First-principles data

Calculations on LiFePO4 [Cmcm] with r²SCAN+rVV10 yield a highest spin moment of any atom of 3.529 μB. Measurements on LiFePO4 (olivine, Pnma) find an ordered moment of 3.93 μB (single crystal, for Fe, 10 K, single-crystal neutron diffraction).
With GAM, we obtain for the Ca<sub>5</sub>Ag (101) surface [P4/mmm] (11.0 Å thin film) a vacuum work function of 2.74 eV.
Calculations on the FrRhF<sub>6</sub> (11-20) surface [R-3] (4.0 Å thin film) with r²SCAN yield a γ<sub>surf</sub> of 0.10 J m⁻².
With HSE, we obtain for the LiVF<sub>6</sub> (010) surface [C2/m] (10.8 Å thin film) a γ<sub>surf</sub> of 0.14 J m⁻².
Calculations on Pd<sub>Au</sub> (13-fold site) in Ni<sub>3</sub>Au<sub>4</sub> [I4/mmm] (substituted fraction x = 1/20) with r²SCAN yield a lattice constant a of 2.838 Å, a length of lattice vector c of 25.23 Å, an average of the 13 shortest interatomic distances from the doping site of 2.815 Å and a ΔV<sub>atom</sub>/V<sub>atom</sub> of -0.241 %.
Calculations on neutral Sc<sub>i</sub> in ScZr<sub>4</sub>Se<sub>8</sub> [R-3m] (26-atom simulation cell) with r²SCAN yield a D(E) averaged from about 0.4 eV below to about 0.4 eV above E<sub>F</sub> of 0.476 states/eV per atom.
Calculations on LaAlO3 [Imma] with rSCAN (remark: doubtful: it includes the strain energy of another functional's geometry) yield a formation enthalpy of -3.70 eV per atom. Measurements on La2Al2O6 (R-3c) find a formation enthalpy of -3588 kJ/mol, or -3.7185 eV/atom (298 K).
With r²SCAN, we obtain for TaNb<sub>7</sub>Ru [Imm2] an average nearest-neighbor distance around Nb (CN = 8) of 2.832 Å.